DFT results

formula & symmetry & system & functional & remark & result & lab value \\
\hline
monoclinic Co$_3$Na$_3$TeO$_8$ & C2/m, #12 & - & PBE+U & - & unit cell dimension a 10.65 Å; unit cell dimension b 6.228 Å; cell parameter along the c axis 6.576 Å; angle between the a and c axes of the conventional cell 123.0 ° & - \\
SrSi2 & P4132 & -4.5% biaxial strain in the (111) plane & r2SCAN & - & unit cell dimension a 6.401 Å; density 3.654 g/cm^3; average nearest-neighbor distance 2.590 Å; shortest Sr–X distance (X in the first shell) 3.110 Å; longest Sr bond length in the first coordination shell 3.457 Å; strain perpendicular to the (111) plane 2.509 % & unstrained SrSi2 (P4132): a = 6.536 Å (single crystal, 295 K, single-crystal X-ray diffraction); unstrained SrSi2 (cubic, P4332): density 3.35 g/cm³ \\
monoclinic ordered Sc$_{0.75}$In$_{0.25}$N & C2/m, #12 & +1% biaxial strain in the (001) plane & PBEsol & - & unit cell dimension a 10.66 Å; unit cell dimension b 3.235 Å; cell parameter along the c axis 5.496 Å; density 5.443 g/cm^3; average nearest-neighbor distance 2.217 Å; shortest In–X distance (X in the first shell) 2.303 Å & - \\
monoclinic ordered Hf$_{0.5}$Zr$_{0.5}$O$_2$ & P2$_1$/m, #11 & - & PBEsol & - & unit cell dimension a 5.161 Å; unit cell dimension b 3.575 Å; cell parameter along the c axis 7.149 Å; density 8.403 g/cm^3; average nearest-neighbor distance 2.069 Å; angle between the a and c axes of the conventional cell 90.00 ° & - \\
ordered In$_{0.75}$Ga$_{0.25}$Se & - & nanosheet & PBE & - & unit cell dimension a 4.002 Å; unit cell dimension b 6.944 Å; average nearest-neighbor distance 2.607 Å; height difference Δz between the highest and lowest atoms 5.358 Å; shortest Se–X distance (X in the first shell) 2.511 Å; longest Se bond length in the first coordination shell 2.698 Å & - \\
orthorhombic ordered W$_{0.5}$Mo$_{0.5}$CoAl$_2$ & Pmm2, #25 & +1% biaxial strain in the (001) plane & PBE & not the ground state & unit cell dimension a 3.544 Å; unit cell dimension b 3.897 Å; cell parameter along the c axis 8.152 Å; density 7.457 g/cm^3; average nearest-neighbor distance 2.596 Å; shortest Co–X distance (X in the first shell) 2.555 Å & - \\
trigonal Al$_2$GaN$_3$ & P3m1, #156 & - & PBEsol & - & unit cell dimension a 3.136 Å; cell parameter along the c axis 15.17 Å; density 4.261 g/cm^3; average nearest-neighbor distance 1.906 Å; shortest Al–X distance (X in the first shell) 1.899 Å; longest Al bond length in the first coordination shell 1.903 Å & - \\
hexagonal V$_3$Hf$_{10}$Ge & P6$_3$/mmc, #194 & - & PBE & - & unit cell dimension a 8.647 Å; cell parameter along the c axis 8.748 Å & - \\
paraelectric LN & - & - & PBEsol & - & unit cell dimension a 5.183 Å; cell parameter along the c axis 13.65 Å; density 4.638 g/cm^3; average nearest-neighbor distance 1.970 Å; shortest Li–X distance (X in the first shell) 1.967 Å; longest Li bond length in the first coordination shell 1.967 Å & a = 5.138, c = 13.499 Å (diffraction); LiNbO3 (R3c): density 4700 kg/m³ (single crystal, trigonal 3m) \\
monoclinic ordered Ge$_{0.1875}$Si$_{0.8125}$ & Cm, #8 & -1.6% biaxial strain in the (001) plane & PBE & - & unit cell dimension a 12.74 Å; unit cell dimension b 3.847 Å; cell parameter along the c axis 13.64 Å; density 2.936 g/cm^3; average nearest-neighbor distance 2.357 Å; shortest Ge–X distance (X in the first shell) 2.395 Å & - \\
hexagonal Sn$_5$InMn$_6$Tm & P$\bar{6}$m2, #187 & - & PBE & - & unit cell dimension a 5.436 Å; cell parameter along the c axis 9.061 Å & - \\
hexagonal V$_3$KF$_{10}$ & P6$_3$mc, #186 & - & PBE+U & - & unit cell dimension a 7.139 Å; cell parameter along the c axis 10.53 Å & - \\
trigonal ordered In$_{0.5}$Ga$_{0.5}$Sb & P3m1, #156 & - & PBEsol & - & unit cell dimension a 4.452 Å; cell parameter along the c axis 7.359 Å; density 5.628 g/cm^3; average nearest-neighbor distance 2.698 Å & - \\
tetragonal NbZrPb$_2$O$_6$ & P4/mmm, #123 & -0.75% uniaxial strain along [001] & PBE & - & unit cell dimension a 4.144 Å; cell parameter along the c axis 8.216 Å; density 8.173 g/cm^3; average nearest-neighbor distance 2.219 Å; shortest Pb–X distance (X in the first shell) 2.916 Å; longest Pb bond length in the first coordination shell 2.931 Å & - \\
hexagonal B$_2$NP & P$\bar{6}$m2, #187 & - & rev-vdW-DF2 & - & unit cell dimension a 2.920 Å; cell parameter along the c axis 7.127 Å; density 2.102 g/cm^3; average nearest-neighbor distance 1.686 Å & - \\
brookite titania & - & -1.5% uniaxial strain along [010] & PBE & - & unit cell dimension a 5.208 Å; unit cell dimension b 9.125 Å; cell parameter along the c axis 5.532 Å; density 4.035 g/cm^3; average nearest-neighbor distance 1.886 Å; shortest O–X distance (X in the first shell) 1.865 Å & TiO2 (oP24, Pbca): a = 9.19 Å (on the paper's own axes); unstrained TiO2 (brookite, Pbca): density 4.14 g/cm³ \\
monoclinic ordered Na$_{0.5}$Li$_{0.5}$AlO$_2$ & Pc, #7 & +2% biaxial strain in the (100) plane & PBE & - & unit cell dimension a 5.034 Å; unit cell dimension b 6.945 Å; cell parameter along the c axis 5.513 Å; density 2.548 g/cm^3; average nearest-neighbor distance 1.860 Å; shortest Al–X distance (X in the first shell) 1.751 Å & - \\
tetragonal sodium lanthanum titanate & P4/mmm, #123 & +1% biaxial strain in the (110) plane & r2SCAN & - & unit cell dimension a 3.872 Å; cell parameter along the c axis 7.905 Å; density 4.956 g/cm^3; average nearest-neighbor distance 2.092 Å; shortest Na–X distance (X in the first shell) 2.714 Å; longest Na bond length in the first coordination shell 2.861 Å & - \\
RbFeMo2O8 & P-3m1 & +3% uniaxial strain along [1-100] & LDA & - & unit cell dimension a 5.612 Å; cell parameter along the c axis 7.009 Å; density 4.096 g/cm^3; average nearest-neighbor distance 1.855 Å; shortest O–X distance (X in the first shell) 1.726 Å; longest O bond length in the first coordination shell 1.858 Å & unstrained RbFeMo2O8 (P-3m1): a = 5.69, c = 7.48 Å \\
orthorhombic caustic soda & - & - & PBE & - & unit cell dimension a 3.436 Å; cell parameter along the c axis 3.421 Å; density 1.971 g/cm^3; average nearest-neighbor distance 1.426 Å; shortest Na–X distance (X in the first shell) 2.331 Å; longest Na bond length in the first coordination shell 2.446 Å & a = 3.404 Å (alpha, orthorhombic, 300 K, Cmcm setting, synchrotron powder X-ray diffraction, on the paper's own axes), density 2.03 g/cm³ \\
trigonal AlIn$_5$Pt$_3$ & P3m1, #156 & -1% uniaxial strain along [0001] & PBEsol & - & unit cell dimension a 4.431 Å; cell parameter along the c axis 11.02 Å; density 10.51 g/cm^3; average nearest-neighbor distance 2.688 Å; shortest Al–X distance (X in the first shell) 2.613 Å; longest Al bond length in the first coordination shell 2.694 Å & - \\
ordered In$_{0.5}$Ga$_{0.5}$Se & - & nanosheet & PBE & - & unit cell dimension a 3.938 Å; average nearest-neighbor distance 2.592 Å; height difference Δz between the highest and lowest atoms 5.125 Å; shortest Se–X distance (X in the first shell) 2.541 Å; longest Se bond length in the first coordination shell 2.643 Å & - \\
trigonal Al$_3$B$_5$N$_8$ & P3m1, #156 & - & PBE+D3(BJ) & - & unit cell dimension a 2.625 Å; cell parameter along the c axis 26.68 Å; density 2.576 g/cm^3; average nearest-neighbor distance 1.632 Å & - \\
monoclinic NbTa$_5$N$_6$ & Cm, #8 & -3% uniaxial strain along [010] & PBE & - & unit cell dimension a 10.54 Å; unit cell dimension b 5.671 Å; cell parameter along the c axis 5.270 Å; density 13.18 g/cm^3; average nearest-neighbor distance 2.090 Å; shortest N–X distance (X in the first shell) 2.057 Å & - \\
hexagonal Ru$_3$LaAs$_2$ & P6/mmm, #191 & -1.6% biaxial strain in the (0001) plane & PBEsol & - & unit cell dimension a 5.564 Å; cell parameter along the c axis 3.752 Å; density 9.771 g/cm^3; average nearest-neighbor distance 2.594 Å; shortest La–X distance (X in the first shell) 3.212 Å; longest La bond length in the first coordination shell 3.752 Å & - \\
Fe5Ni3 & Cmmm & -1.2% biaxial strain in the (100) plane & LDA & - & unit cell dimension a 4.845 Å; unit cell dimension b 13.80 Å; cell parameter along the c axis 2.375 Å; density 9.524 g/cm^3; average nearest-neighbor distance 2.375 Å; shortest Fe–X distance (X in the first shell) 2.375 Å & - \\
orthorhombic GaAg$_6$Sb & Pmm2, #25 & -2.25% uniaxial strain along [100] & r2SCAN & - & unit cell dimension a 4.621 Å; unit cell dimension b 6.160 Å; cell parameter along the c axis 5.103 Å; density 9.586 g/cm^3; average nearest-neighbor distance 2.872 Å; shortest Ag–X distance (X in the first shell) 2.835 Å & - \\
rhombohedral Ge$_2$Bi$_2$Te$_5$ & R3m, #160 & +0.75% biaxial strain in the (0001) plane & rev-vdW-DF2 & - & unit cell dimension a 4.315 Å; cell parameter along the c axis 53.77 Å; density 6.902 g/cm^3; average nearest-neighbor distance 2.989 Å; shortest Ge–X distance (X in the first shell) 2.847 Å; longest Ge bond length in the first coordination shell 2.856 Å & unstrained Ge2Bi2Te5 (trigonal, P-3m1): density 7.17 g/cm³ (293 K, calculated from lattice parameters) \\
MgS & F-43m & - & PBE & - & unit cell dimension a 5.696 Å; density 2.026 g/cm^3; average nearest-neighbor distance 2.466 Å & a = 5.62 Å (zincblende); MgS (Fm-3m): density 2.7 g/cm³ \\
Pd3HgCd3Sn & Pm & -1% biaxial strain in the (100) plane & PBE & - & unit cell dimension a 5.822 Å; unit cell dimension b 4.449 Å; cell parameter along the c axis 6.011 Å; density 10.69 g/cm^3; average nearest-neighbor distance 2.780 Å; shortest Pd–X distance (X in the first shell) 2.751 Å & - \\
CuNbO3 & R-3c & at 6 GPa & PBEsol & - & unit cell dimension a 5.117 Å; cell parameter along the c axis 14.07 Å; density 6.383 g/cm^3; average nearest-neighbor distance 1.946 Å; average distance from the Cu site to its 3 nearest neighbors 1.936 Å & - \\
trigonal MoNbCN & P3m1, #156 & +1% uniaxial strain along [0001] & r2SCAN & - & unit cell dimension a 2.949 Å; cell parameter along the c axis 5.593 Å; density 8.470 g/cm^3; average nearest-neighbor distance 2.178 Å; shortest C–X distance (X in the first shell) 2.153 Å; longest C bond length in the first coordination shell 2.228 Å & - \\